Relaxed structures from a DFT study of Na on Si's site in HfSiO4 (I41/amd)

They can include metastable forms and reference structures, such as a clean host or a free molecule. Learned potentials proposed many of the starting structures, and made any amorphous part.

A periodic cell (Hf16NaO64Si15, charge -3), relaxed in r2SCAN with forces of up to 0.16 eV/Å left:
96
Lattice="6.5812 -6.5812 5.9708 6.5812 6.5812 5.9708 -6.5812 -6.5812 5.9708" pbc="T T T"
O -1.224 -1.616 2.662
O 1.225 -1.615 2.662
Si 0 -1.632 3.718
Hf 3.234 1.644 3.825
O 3.292 -2.861 4.157
O 3.322 -0.441 4.15
O 0 -2.871 4.784
O -0.002 -0.469 4.849
Hf 0 -4.937 5.226
Si 3.294 -1.644 5.225
O -4.47 -4.939 5.603
O 4.471 -4.935 5.605
O -2.067 -4.936 5.665
O 2.067 -4.937 5.666
O 4.538 1.645 5.683
O 2.097 1.65 5.833
O 2.076 -1.645 6.292
O 4.496 -1.618 6.301
Hf 6.581 -1.7 6.622
Hf 6.581 4.995 6.625
Si -3.305 -4.938 6.732
Si 3.305 -4.937 6.733
Hf 0 -1.644 6.694
O 6.58 -6.282 6.799
O 6.588 -3.585 6.793
Si 3.354 1.645 6.795
O 0 -6.145 7.106
O 0 -3.729 7.107
O 6.582 0.43 7.149
O 6.582 2.861 7.15
O -3.32 -6.163 7.787
O 3.321 -6.162 7.788
O -3.324 -3.713 7.788
O 3.321 -3.712 7.789
O 3.37 0.416 7.853
O 3.373 2.873 7.856
Hf -3.309 -8.208 8.211
Hf 3.31 -8.208 8.21
Si 0 -4.937 8.207
Na 6.579 -4.926 8.21
Hf 3.31 -1.666 8.21
Si 6.582 1.645 8.214
O -1.228 -8.145 8.564
O 1.229 -8.145 8.566
O -1.228 -1.726 8.567
O 1.229 -1.727 8.567
O 5.356 -1.677 8.632
O 7.806 -1.676 8.631
O -1.216 -4.937 9.271
O 1.216 -4.937 9.271
O 5.374 1.643 9.315
O 7.789 1.644 9.315
Si 0 -8.163 9.625
O 7.929 -4.952 9.623
O 5.232 -4.941 9.625
Si 0 -1.71 9.627
Si 6.582 -1.662 9.687
Hf 3.288 1.644 9.728
Hf 9.875 1.644 9.729
Hf 3.347 -4.937 9.796
O 3.289 -9.442 10.128
O 3.263 -7.022 10.121
O 3.262 -2.851 10.12
O 9.899 -2.852 10.12
O 3.29 -0.432 10.127
O 9.874 -0.432 10.128
O -0.003 -9.421 10.584
O 0.002 -0.452 10.588
O 0 -6.98 10.738
O 0 -2.893 10.739
O 6.584 -2.828 10.815
O 6.581 -0.424 10.755
Hf 0 -11.517 11.22
Si 3.289 -8.225 11.196
Hf -0.001 -4.936 11.195
Hf 6.582 -4.939 11.171
Si 3.288 -1.648 11.196
Si 9.874 -1.649 11.195
O 2.044 -4.937 11.652
O 4.485 -4.937 11.806
O 2.086 -8.197 12.27
O 4.505 -8.227 12.264
O 2.086 -1.674 12.271
O 11.078 -1.676 12.27
O 4.506 -1.65 12.262
O 8.658 -1.648 12.263
Hf 6.582 -1.649 12.663
Si 3.227 -4.937 12.766
O 6.583 -6.183 13.14
O 6.581 -3.689 13.14
O 3.208 -6.165 13.826
O 3.209 -3.709 13.826
Hf 3.271 -8.247 14.182
Si 6.581 -4.936 14.181
O 5.334 -4.938 15.221
O 7.828 -4.936 15.222

A periodic cell (Hf16NaO64Si15, charge -1), relaxed in r2SCAN with forces of up to 0.32 eV/Å left:
96
Lattice="6.5812 -6.5812 5.9708 6.5812 6.5812 5.9708 -6.5812 -6.5812 5.9708" pbc="T T T"
O -1.223 -1.616 2.669
O 1.226 -1.623 2.67
Si 0.001 -1.638 3.726
Hf 3.191 1.63 3.804
O 3.347 -2.871 4.198
O 3.306 -0.449 4.159
O -0.004 -2.871 4.804
O 0.005 -0.482 4.845
Hf -0.002 -4.935 5.267
Si 3.32 -1.637 5.253
O -4.507 -4.973 5.605
O 4.502 -4.989 5.604
O -2.083 -4.952 5.669
O 2.079 -4.948 5.67
O 4.549 1.643 5.697
O 2.098 1.617 5.764
O 6.533 -3.245 6.049
O 2.096 -1.665 6.316
O 4.528 -1.543 6.342
Si -3.323 -4.959 6.73
Si 3.32 -4.961 6.73
Hf -0.002 -1.665 6.678
Hf 6.582 5.059 6.702
Si 3.336 1.636 6.776
O 6.585 -6.154 6.881
Hf 6.582 -1.327 6.872
O -0.003 -6.192 7.14
O -0.002 -3.761 7.127
O 6.581 0.593 7.197
O 6.58 2.972 7.167
O -3.303 -6.175 7.799
O 3.296 -6.175 7.8
O -3.371 -3.714 7.77
O 3.378 -3.715 7.769
O 3.373 0.413 7.853
O 3.328 2.861 7.851
Na 6.564 -4.321 7.984
Hf -3.311 -8.217 8.235
Hf 3.315 -8.217 8.23
Si -0.002 -4.976 8.224
Hf 3.273 -1.668 8.222
Si 6.581 1.818 8.273
O 1.222 -8.218 8.649
O -1.226 -1.748 8.576
O 1.226 -1.748 8.577
O 5.398 -1.708 8.629
O 7.768 -1.697 8.634
O -1.221 -8.23 8.667
O -1.217 -4.973 9.295
O 1.212 -4.973 9.295
O 5.366 1.706 9.336
O 7.795 1.708 9.338
O 5.278 -4.952 9.493
O 7.876 -4.929 9.489
Si -0.001 -1.796 9.62
Si 0.007 -8.179 9.693
Hf 3.287 1.639 9.727
Hf 9.875 1.639 9.732
Hf 3.382 -4.953 9.776
Si 6.582 -1.658 9.759
O 3.262 -7.032 10.133
O 3.278 -2.859 10.125
O 9.887 -2.858 10.124
O 3.318 -0.449 10.129
O 9.85 -0.447 10.126
O 3.251 -9.453 10.158
O 0.149 -9.646 10.562
O -0.002 -0.571 10.644
O -0.001 -2.933 10.748
O 6.578 -2.839 10.839
O 6.578 -0.409 10.771
O -0.007 -7.082 10.861
Hf 0.002 -11.8 11.092
Hf 6.579 -4.977 11.064
Si 3.256 -8.225 11.221
Hf -0.004 -4.89 11.173
Si 3.298 -1.659 11.214
Si 9.868 -1.657 11.212
O 4.479 -4.951 11.738
O 2.028 -4.94 11.668
O 2.042 -8.153 12.307
O 4.479 -8.242 12.285
O 2.077 -1.652 12.276
O 4.51 -1.663 12.3
O 8.653 -1.661 12.292
O 11.086 -1.65 12.277
Si 3.241 -4.942 12.749
Hf 6.582 -1.694 12.709
O 6.571 -6.226 13.091
O 6.586 -3.716 13.158
O 3.209 -6.168 13.822
O 3.246 -3.72 13.828
Si 6.582 -5 14.133
Hf 3.307 -8.251 14.193
O 7.819 -5.071 15.197
O 5.351 -5.038 15.209

A periodic cell (Hf16NaO64Si15, charge -1, atomic moments summing to 1.7 μB), relaxed in r2SCAN with forces of up to 0.20 eV/Å left:
96
Lattice="6.5812 -6.5812 5.9708 6.5812 6.5812 5.9708 -6.5812 -6.5812 5.9708" pbc="T T T"
O 1.217 -1.623 2.645
O -1.233 -1.589 2.678
Si 0.008 -1.621 3.723
Hf 3.133 1.641 3.749
O 3.308 -2.863 4.147
O 3.288 -0.435 4.155
O 0 -2.867 4.783
O 0.063 -0.469 4.861
Hf -0.01 -4.933 5.218
Si 3.31 -1.649 5.223
O -4.466 -5.013 5.572
O 4.495 -4.931 5.608
O -2.073 -4.943 5.654
O 2.063 -4.936 5.654
O 2.134 1.626 5.749
O 4.548 1.644 5.676
O 2.106 -1.687 6.314
O 4.528 -1.619 6.301
O 6.794 -3.495 6.633
Si -3.32 -4.951 6.714
Si 3.3 -4.953 6.696
Hf 0.007 -1.655 6.681
Hf 6.597 -1.494 6.718
Hf 6.583 5.07 6.679
Si 3.365 1.637 6.771
O 6.554 -6.174 6.902
O -0.043 -6.168 7.106
O -0.038 -3.737 7.101
O 6.588 2.913 7.133
O 6.598 0.506 7.156
O -3.323 -6.159 7.793
O 3.286 -6.152 7.794
O 3.373 -3.754 7.804
O -3.355 -3.707 7.754
O 3.369 0.408 7.83
O 3.339 2.858 7.837
Hf -3.316 -8.21 8.207
Hf 3.298 -8.237 8.214
Si -0.107 -4.952 8.181
Na 6.135 -4.582 8.198
Hf 3.293 -1.654 8.205
Si 6.595 1.729 8.226
O -1.23 -8.187 8.602
O 1.215 -8.187 8.608
O -1.222 -1.708 8.57
O 1.232 -1.74 8.579
O 5.392 -1.745 8.604
O 7.794 -1.64 8.614
O 1.116 -4.953 9.252
O -1.29 -4.939 9.273
O 5.375 1.673 9.302
O 7.804 1.675 9.308
O 7.792 -4.897 9.49
Si 0 -1.727 9.634
Si -0.01 -8.207 9.669
Hf 3.113 -4.958 9.674
Si 6.594 -1.663 9.709
Hf 3.296 1.632 9.728
Hf 9.885 1.649 9.7
O 5.102 -5.09 9.84
O 3.273 -9.445 10.133
O 3.207 -7.015 10.101
O 3.253 -2.891 10.11
O 9.869 -2.855 10.108
O 3.332 -0.47 10.094
O 9.873 -0.43 10.115
O -0.065 -9.521 10.618
O 0.009 -0.489 10.645
O -0.005 -2.904 10.739
O 0 -7.018 10.781
O 6.582 -2.845 10.813
O 6.57 -0.422 10.753
Hf 0.026 -11.641 11.174
Si 3.274 -8.211 11.189
Hf 6.697 -4.958 11.21
Hf -0.046 -4.899 11.191
Si 3.29 -1.674 11.187
Si 9.869 -1.649 11.191
O 2.092 -4.945 11.59
O 4.617 -4.888 11.842
O 4.504 -8.207 12.248
O 2.075 -8.141 12.272
O 2.077 -1.65 12.255
O 4.502 -1.673 12.267
O 11.077 -1.658 12.272
O 8.653 -1.642 12.271
Si 3.26 -4.933 12.723
Hf 6.574 -1.667 12.684
O 6.647 -6.197 13.128
O 6.65 -3.711 13.145
O 3.232 -6.156 13.786
O 3.225 -3.711 13.787
Hf 3.291 -8.239 14.166
Si 6.605 -4.962 14.177
O 5.351 -4.988 15.207
O 7.832 -4.988 15.236

A periodic cell (Hf16NaO64Si15, charge +1), relaxed in r2SCAN with forces of up to 0.22 eV/Å left:
96
Lattice="6.5812 -6.5812 5.9708 6.5812 6.5812 5.9708 -6.5812 -6.5812 5.9708" pbc="T T T"
O 1.201 -1.67 2.709
O -1.228 -1.643 2.653
Si -0.037 -1.639 3.77
Hf 3.367 1.573 3.763
O 3.276 -0.458 4.141
O 3.28 -2.89 4.154
O -0.035 -2.88 4.825
O -0.136 -0.469 4.913
Hf 0.003 -4.937 5.213
Si 3.225 -1.666 5.224
O 4.457 -5.052 5.607
O -2.068 -4.948 5.64
O 2.096 1.639 5.648
O -4.519 -4.865 5.705
O 2.049 -4.937 5.683
O 4.505 1.629 5.652
O 2.01 -1.665 6.305
O 4.422 -1.562 6.299
Hf 6.481 -1.634 6.602
Si -3.262 -4.959 6.724
Si 3.299 -4.943 6.727
Si 3.302 1.646 6.745
O 6.219 -3.563 6.843
Hf -0.043 -1.657 6.762
Hf 6.572 4.907 6.758
O -0.03 -6.138 7.12
O 6.573 0.457 7.12
O -0.04 -3.704 7.153
O 6.574 2.865 7.152
O 6.802 -6.131 7.272
O -3.285 -6.168 7.81
O -3.274 -3.759 7.845
O 3.313 -3.734 7.826
O 3.26 0.44 7.822
O 3.3 2.871 7.8
O 3.334 -6.126 7.858
Na 7.739 -3.842 8.108
Hf -3.312 -8.255 8.208
Hf 3.284 -8.234 8.208
Si -0.048 -4.93 8.196
Hf 3.262 -1.623 8.217
Si 6.576 1.637 8.225
O -1.234 -8.164 8.565
O 1.216 -8.115 8.565
O 6.46 -5.728 8.572
O 7.762 -1.698 8.607
O 5.306 -1.592 8.631
O -1.232 -1.598 8.681
O 1.188 -1.61 8.667
O -1.231 -4.935 9.306
O 1.162 -4.921 9.292
O 5.361 1.632 9.302
O 7.801 1.63 9.294
O 7.658 -5.346 9.495
Si -0.008 -8.132 9.625
Hf 3.111 -4.932 9.682
Si 6.532 -1.674 9.683
Hf 9.875 1.625 9.707
Hf 3.272 1.653 9.727
Si -0.012 -1.578 9.774
O 3.285 -9.425 10.105
O 3.269 -6.994 10.141
O 3.253 -2.871 10.109
O 9.835 -2.905 10.122
O 9.823 -0.459 10.087
O 3.241 -0.422 10.145
O 0.023 -9.374 10.624
O -0.034 -6.942 10.732
O 6.529 -2.973 10.683
O -0.015 -2.843 10.807
O 6.586 -0.479 10.789
O -0.001 -0.394 10.906
Si 3.261 -8.23 11.208
Hf -0.019 -4.91 11.244
Si 3.263 -1.656 11.198
Si 9.852 -1.669 11.185
Hf -0.057 -11.357 11.268
Hf 6.631 -4.991 11.359
O 4.514 -4.934 11.468
O 2.07 -4.92 11.601
O 4.5 -1.664 12.245
O 2.041 -8.255 12.28
O 4.466 -8.259 12.313
O 2.069 -1.68 12.309
O 8.637 -1.662 12.26
O 11.068 -1.637 12.274
Si 3.333 -4.932 12.635
Hf 6.564 -1.627 12.666
O 6.595 -3.71 13.126
O 6.578 -6.127 13.167
O 3.33 -6.148 13.718
O 3.341 -3.732 13.73
Hf 3.295 -8.192 14.182
Si 6.589 -4.901 14.252
O 5.348 -4.906 15.282
O 7.816 -4.901 15.291

A periodic cell (Hf16NaO64Si15, charge +1, atomic moments summing to 1.8 μB), relaxed in r2SCAN with forces of up to 0.45 eV/Å left:
96
Lattice="6.5812 -6.5812 5.9708 6.5812 6.5812 5.9708 -6.5812 -6.5812 5.9708" pbc="T T T"
O -1.229 -1.633 2.654
O 1.187 -1.623 2.659
Si -0.024 -1.629 3.752
Hf 3.261 1.587 3.857
O 3.274 -2.893 4.149
O 3.28 -0.47 4.164
O -0.01 -2.866 4.812
O -0.093 -0.442 4.857
Hf 0.004 -4.935 5.239
Si 3.243 -1.677 5.234
O -2.091 -4.956 5.644
O 4.444 -5.042 5.573
O 2.043 -4.93 5.68
O 4.55 1.627 5.704
O -4.566 -4.911 5.755
O 2.146 1.647 5.828
O 2.035 -1.675 6.323
O 4.447 -1.58 6.309
Si 3.293 -4.951 6.715
Hf -0.032 -1.647 6.735
Hf 6.493 -1.561 6.672
Hf 6.557 4.852 6.743
Si -3.271 -4.967 6.75
O 6.173 -3.597 6.799
Si 3.387 1.642 6.83
O -0.035 -6.147 7.132
O 6.418 -6.101 7.119
O -0.048 -3.713 7.149
O 6.587 0.455 7.144
O 6.578 2.854 7.155
O -3.299 -6.175 7.825
O 3.298 -6.142 7.837
O -3.257 -3.737 7.829
O 3.341 -3.749 7.825
O 3.352 0.425 7.889
O 3.379 2.869 7.877
Na 7.764 -3.867 8.017
O 5.958 -5.402 8.136
Hf -3.304 -8.237 8.214
Hf 3.276 -8.235 8.226
Si -0.071 -4.935 8.209
Hf 3.268 -1.643 8.23
Si 6.589 1.644 8.243
O -1.231 -8.195 8.601
O 1.209 -8.166 8.607
O 7.761 -1.711 8.607
O 5.335 -1.614 8.626
O -1.222 -1.617 8.66
O 1.204 -1.645 8.655
O -1.235 -4.949 9.327
O 1.165 -4.929 9.289
O 5.383 1.638 9.326
O 7.818 1.64 9.294
O 7.85 -5.097 9.623
Si -0.013 -8.178 9.666
Hf 3.124 -4.943 9.685
Si 6.548 -1.661 9.704
Si -0.004 -1.622 9.742
Hf 9.875 1.628 9.679
Hf 3.298 1.641 9.759
O 3.265 -9.441 10.144
O 3.256 -7.009 10.133
O 3.258 -2.871 10.114
O 9.856 -2.88 10.138
O 9.825 -0.447 10.092
O 3.246 -0.433 10.157
O 0.005 -9.419 10.695
O 6.519 -2.912 10.741
O -0.021 -6.986 10.776
O -0.012 -2.863 10.802
O 6.594 -0.449 10.786
O 0.005 -0.428 10.853
Hf -0.061 -11.463 11.141
Si 3.254 -8.229 11.22
Hf -0.019 -4.924 11.207
Si 3.262 -1.662 11.212
Si 9.851 -1.654 11.197
Hf 6.756 -4.968 11.269
O 4.533 -4.941 11.433
O 2.082 -4.931 11.599
O 2.032 -8.251 12.294
O 4.472 -8.241 12.302
O 2.048 -1.67 12.299
O 4.489 -1.652 12.27
O 8.643 -1.657 12.285
O 11.072 -1.639 12.279
Si 3.37 -4.935 12.616
Hf 6.559 -1.644 12.675
O 6.609 -6.159 13.137
O 6.61 -3.701 13.128
O 3.346 -6.149 13.711
O 3.35 -3.732 13.719
Hf 3.315 -8.205 14.195
Si 6.611 -4.925 14.192
O 5.377 -4.936 15.249
O 7.817 -4.929 15.28

A periodic cell (Hf16NaO64Si15, charge +3), relaxed in r2SCAN with forces of up to 0.19 eV/Å left:
96
Lattice="6.5812 -6.5812 5.9708 6.5812 6.5812 5.9708 -6.5812 -6.5812 5.9708" pbc="T T T"
O -1.211 -1.616 2.571
O 1.18 -1.541 2.606
Hf 3.638 1.544 3.585
Si -0.035 -1.598 3.707
O 3.247 -2.906 4.115
O 3.426 -0.489 4.087
O 1.735 1.402 4.492
O -0.012 -2.847 4.752
O -0.141 -0.413 4.81
Hf -0.007 -4.922 5.188
Si 3.289 -1.683 5.188
O -4.588 -5.019 5.634
O 2.07 -4.972 5.606
O 4.496 -5.033 5.579
O -2.108 -4.928 5.619
O 4.476 1.584 5.567
O 2.052 -1.605 6.249
O 4.491 -1.696 6.284
Si -3.341 -4.979 6.661
Si 3.301 -4.971 6.675
Hf -0.014 -1.651 6.691
Hf 6.526 -1.608 6.704
Si 3.374 1.639 6.737
Hf 6.562 4.749 6.712
O 0.037 -6.153 7.088
O 6.405 -4.017 7.055
O 0.063 -3.706 7.082
O 6.549 0.399 7.096
O 6.56 2.789 7.102
O 3.287 -3.743 7.745
O -3.289 -6.173 7.78
O 3.321 -6.17 7.777
O -3.384 -3.794 7.798
O 3.282 0.405 7.754
O 3.343 2.847 7.79
O 6.097 -5.205 7.974
Si 0.147 -4.931 8.126
Hf -3.284 -8.29 8.185
Hf 3.272 -8.235 8.183
Hf 3.256 -1.676 8.182
Si 6.554 1.585 8.207
O -1.213 -8.238 8.592
O 1.209 -8.249 8.606
O 7.744 -1.676 8.59
O -1.222 -1.634 8.642
O 1.195 -1.603 8.63
O 5.337 -1.648 8.585
Na 7.705 -3.864 8.774
O 1.301 -4.959 9.25
O -1.034 -4.919 9.241
O 5.485 -4.828 9.2
O 5.34 1.613 9.271
O 7.774 1.602 9.263
Hf 3.287 -4.956 9.622
Si -0.007 -8.236 9.68
Si -0.006 -1.624 9.731
Si 6.521 -1.621 9.695
Hf 3.276 1.621 9.692
Hf 9.832 1.597 9.696
O 3.269 -9.467 10.098
O 3.296 -7.03 10.103
O 3.279 -2.886 10.077
O 9.865 -2.942 10.064
O 9.836 -0.494 10.073
O 3.273 -0.447 10.097
O 6.58 -2.894 10.721
O -0.021 -9.439 10.797
O -0.012 -7.017 10.757
O 0.008 -2.891 10.765
O 6.539 -0.427 10.771
O -0.014 -0.443 10.905
Hf -0.058 -11.489 11.055
Si 3.265 -8.255 11.183
Hf 0.062 -4.972 11.163
Si 3.272 -1.672 11.17
Si 9.858 -1.717 11.157
Hf 6.414 -4.947 11.327
O 4.423 -4.937 11.526
O 2.038 -4.964 11.591
O 8.523 -4.617 11.822
O 8.648 -1.684 12.25
O 11.087 -1.709 12.23
O 2.039 -8.268 12.265
O 4.474 -8.276 12.287
O 2.055 -1.689 12.262
O 4.491 -1.672 12.252
Si 3.242 -4.957 12.665
Hf 6.574 -1.636 12.667
O 6.534 -6.146 13.091
O 6.445 -3.711 13.104
O 3.282 -6.176 13.73
O 3.262 -3.753 13.743
Hf 3.31 -8.212 14.162
Si 6.542 -4.928 14.166
O 5.335 -4.963 15.24
O 7.773 -4.915 15.216

A periodic cell (Hf16NaO64Si15, charge -2, atomic moments summing to 0.9 μB), relaxed in r2SCAN with forces of up to 0.39 eV/Å left:
96
Lattice="6.5812 -6.5812 5.9708 6.5812 6.5812 5.9708 -6.5812 -6.5812 5.9708" pbc="T T T"
O -1.198 -1.614 2.651
O 1.2 -1.615 2.651
Si 0.001 -1.642 3.752
Hf 3.208 1.655 3.807
O 3.271 -2.852 4.148
O 3.311 -0.437 4.147
O 0.001 -2.88 4.792
O 0.001 -0.455 4.84
Hf 0.001 -4.945 5.242
Si 3.29 -1.641 5.229
O -4.481 -4.904 5.591
O 4.483 -4.905 5.59
O -2.07 -4.94 5.667
O 2.072 -4.941 5.666
O 4.544 1.643 5.683
O 2.099 1.648 5.792
O 2.073 -1.635 6.302
O 4.502 -1.642 6.298
O 6.585 -6.45 6.491
Si -3.315 -4.926 6.725
Si 3.317 -4.926 6.724
Hf 6.583 -1.784 6.679
Hf 0.001 -1.627 6.713
Si 3.347 1.643 6.78
Hf 6.583 4.745 6.767
O 6.582 -3.697 6.876
O 0.001 -6.138 7.12
O 0.001 -3.715 7.114
O 6.582 0.352 7.153
O 6.582 2.757 7.176
O -3.359 -6.162 7.775
O 3.361 -6.161 7.775
O -3.298 -3.709 7.791
O 3.299 -3.71 7.791
O 3.349 0.418 7.849
O 3.377 2.872 7.845
Na 6.58 -5.347 8.132
Hf -3.289 -8.211 8.213
Hf 3.291 -8.209 8.215
Si 0.001 -4.92 8.212
Hf 3.31 -1.668 8.217
Si 6.582 1.533 8.242
O -1.224 -8.154 8.576
O 1.226 -8.153 8.576
O -1.224 -1.721 8.596
O 1.225 -1.721 8.595
O 5.356 -1.679 8.637
O 7.808 -1.679 8.637
O -1.213 -4.919 9.284
O 1.215 -4.919 9.283
O 5.369 1.601 9.323
O 7.795 1.601 9.324
Si 0.001 -8.137 9.633
O 5.253 -4.886 9.556
O 7.91 -4.887 9.555
Si 0.001 -1.677 9.653
Si 6.582 -1.664 9.692
Hf 3.287 1.647 9.727
Hf 9.875 1.647 9.724
Hf 3.374 -4.925 9.781
O 3.313 -9.432 10.119
O 3.272 -7.018 10.118
O 3.262 -2.848 10.124
O 9.902 -2.848 10.124
O 3.259 -0.428 10.14
O 9.906 -0.428 10.14
O 0 -0.281 10.461
O 0.001 -9.372 10.641
O 0 -6.97 10.744
O 0 -2.819 10.808
O 6.583 -2.813 10.826
O 6.582 -0.424 10.763
Hf 0.002 -11.386 11.144
Hf 6.581 -4.904 11.107
Si 3.294 -8.221 11.199
Hf 0.002 -4.977 11.182
Si 3.27 -1.65 11.206
Si 9.895 -1.65 11.206
O 2.038 -4.938 11.654
O 4.484 -4.933 11.765
O 2.081 -8.223 12.268
O 4.51 -8.216 12.272
O 2.062 -1.715 12.284
O 11.102 -1.715 12.285
O 4.49 -1.634 12.275
O 8.675 -1.634 12.276
Hf 6.581 -1.642 12.652
Si 3.235 -4.938 12.752
O 6.582 -6.172 13.145
O 6.583 -3.676 13.097
O 3.233 -6.164 13.82
O 3.205 -3.709 13.816
Si 6.582 -4.904 14.149
Hf 3.273 -8.248 14.185
O 5.339 -4.847 15.2
O 7.825 -4.847 15.2

A periodic cell (Hf16NaO64Si15, atomic moments summing to 0.9 μB), relaxed in r2SCAN with forces of up to 0.62 eV/Å left:
96
Lattice="6.5812 -6.5812 5.9708 6.5812 6.5812 5.9708 -6.5812 -6.5812 5.9708" pbc="T T T"
O -1.235 -1.73 2.659
O 1.189 -1.598 2.669
Si -0.032 -1.623 3.75
Hf 3.268 1.583 3.86
O 3.26 -2.89 4.137
O 3.31 -0.472 4.161
O 0.009 -2.865 4.815
O -0.122 -0.456 4.885
Hf -0.002 -4.922 5.224
Si 3.239 -1.678 5.228
O 4.432 -5.019 5.573
O -4.563 -4.936 5.738
O -2.096 -4.924 5.663
O 2.037 -4.925 5.672
O 4.554 1.638 5.697
O 2.148 1.668 5.849
O 2.03 -1.664 6.318
O 4.437 -1.592 6.302
Hf 6.501 -1.647 6.6
Si 3.285 -4.943 6.71
Hf -0.032 -1.639 6.742
Hf 6.562 4.884 6.739
Si -3.296 -4.959 6.757
O 6.237 -3.558 6.802
Si 3.399 1.647 6.832
O -0.037 -6.131 7.116
O -0.036 -3.701 7.148
O 6.58 0.441 7.132
O 6.597 2.852 7.148
O 6.378 -6.151 7.171
O -3.276 -6.176 7.821
O 3.286 -6.139 7.823
O -3.343 -3.738 7.842
O 3.327 -3.745 7.822
O 3.361 0.428 7.886
O 3.385 2.87 7.879
Hf -3.307 -8.23 8.21
Hf 3.288 -8.239 8.217
Si -0.058 -4.926 8.205
Na 7.62 -3.926 8.169
Hf 3.278 -1.634 8.223
Si 6.588 1.63 8.227
O 5.925 -5.742 8.381
O -1.23 -8.161 8.562
O 1.22 -8.109 8.562
O 7.768 -1.715 8.604
O 5.319 -1.61 8.634
O -1.228 -1.608 8.665
O 1.201 -1.619 8.657
O -1.23 -4.923 9.313
O 1.18 -4.925 9.281
O 5.382 1.637 9.323
O 7.818 1.63 9.285
Si -0.004 -8.132 9.618
O 7.886 -5.19 9.673
Hf 3.141 -4.943 9.675
Si 6.545 -1.659 9.685
Hf 9.881 1.63 9.671
Si -0.007 -1.591 9.751
Hf 3.281 1.645 9.766
O 3.245 -9.438 10.141
O 3.3 -7.005 10.119
O 3.255 -2.875 10.107
O 9.863 -2.879 10.131
O 9.823 -0.446 10.087
O 3.248 -0.431 10.157
O 0.033 -9.381 10.604
O -0.023 -6.952 10.735
O 6.536 -2.927 10.715
O -0.004 -2.848 10.796
O 6.593 -0.452 10.777
O -0.003 -0.404 10.871
Hf -0.073 -11.369 11.244
Si 3.267 -8.224 11.21
Hf -0.001 -4.919 11.22
Si 3.262 -1.664 11.202
Si 9.854 -1.654 11.189
Hf 6.767 -4.982 11.277
O 4.547 -4.934 11.431
O 2.098 -4.937 11.588
O 4.497 -1.664 12.248
O 4.476 -8.267 12.303
O 2.046 -8.21 12.275
O 2.06 -1.671 12.3
O 8.642 -1.663 12.265
O 11.067 -1.641 12.276
Si 3.377 -4.934 12.61
Hf 6.564 -1.635 12.657
O 6.607 -3.691 13.132
O 6.598 -6.14 13.151
O 3.362 -6.149 13.705
O 3.356 -3.727 13.708
Hf 3.29 -8.214 14.179
Si 6.61 -4.906 14.217
O 5.368 -4.91 15.26
O 7.83 -4.917 15.277

A periodic cell (Hf16NaO64Si15, charge +2, atomic moments summing to 0.9 μB), relaxed in r2SCAN with forces of up to 0.19 eV/Å left:
96
Lattice="6.5812 -6.5812 5.9708 6.5812 6.5812 5.9708 -6.5812 -6.5812 5.9708" pbc="T T T"
O -1.205 -1.606 2.597
O 1.188 -1.601 2.614
Si -0.016 -1.63 3.722
Hf 3.377 1.56 3.785
O 3.258 -2.916 4.14
O 3.336 -0.493 4.156
O -0.011 -2.876 4.768
O -0.074 -0.453 4.828
Hf -0.006 -4.938 5.224
Si 3.265 -1.704 5.226
O 4.463 -5.068 5.544
O -2.13 -4.975 5.594
O 2.048 -4.969 5.625
O 2.102 1.641 5.71
O 4.55 1.613 5.655
O -4.662 -4.951 5.837
O 2.049 -1.668 6.305
O 4.485 -1.684 6.305
Si -3.282 -4.994 6.728
Si 3.281 -4.974 6.681
Hf -0.017 -1.645 6.708
Hf 6.506 -1.51 6.702
Si 3.341 1.626 6.743
Hf 6.577 4.757 6.736
O -0.016 -6.164 7.116
O 6.053 -4.056 7.082
O -0.025 -3.72 7.118
O 6.585 0.438 7.105
O 6.59 2.816 7.115
O -3.243 -6.199 7.811
O 3.317 -6.167 7.795
O -3.199 -3.759 7.805
O 3.271 -3.748 7.757
O 3.325 0.408 7.816
O 3.348 2.846 7.814
O 6.046 -5.153 8.042
Na 7.861 -3.761 8.016
Hf -3.28 -8.264 8.206
Hf 3.269 -8.244 8.212
Si 0.002 -4.944 8.182
Hf 3.256 -1.674 8.211
Si 6.584 1.621 8.219
O -1.217 -8.277 8.625
O 1.212 -8.258 8.642
O 7.756 -1.676 8.58
O 5.35 -1.622 8.599
O -1.207 -1.593 8.668
O 1.206 -1.602 8.657
O 5.395 -4.816 9.229
O -1.171 -4.957 9.3
O 1.221 -4.946 9.261
O 5.367 1.626 9.275
O 7.799 1.615 9.272
O 7.923 -5.149 9.528
Si -0.011 -8.247 9.706
Hf 3.238 -4.958 9.668
Si 6.553 -1.639 9.699
Hf 3.316 1.622 9.684
Hf 9.847 1.607 9.664
Si 0.007 -1.61 9.751
O 3.277 -9.481 10.127
O 3.269 -7.04 10.121
O 3.275 -2.873 10.088
O 9.854 -2.897 10.104
O 9.834 -0.471 10.083
O 3.251 -0.432 10.137
O 6.596 -2.873 10.748
O -0.038 -9.436 10.847
O -0.012 -7.016 10.776
O 0.007 -2.871 10.781
O 6.572 -0.428 10.77
O -0.002 -0.43 10.924
Hf -0.064 -11.495 11.035
Hf 0.029 -4.945 11.146
Si 3.26 -8.262 11.205
Hf 6.649 -4.963 11.173
Si 3.275 -1.67 11.192
Si 9.86 -1.679 11.186
O 4.522 -4.94 11.513
O 2.083 -4.952 11.583
O 2.029 -8.314 12.287
O 4.481 -8.247 12.29
O 2.057 -1.679 12.278
O 4.501 -1.675 12.261
O 8.658 -1.657 12.285
O 11.096 -1.672 12.254
Si 3.33 -4.948 12.635
Hf 6.574 -1.663 12.675
O 6.601 -6.166 13.086
O 6.607 -3.719 13.075
O 3.311 -6.17 13.721
O 3.306 -3.746 13.734
Si 6.606 -4.937 14.128
Hf 3.351 -8.208 14.183
O 5.379 -4.943 15.207
O 7.797 -4.932 15.258
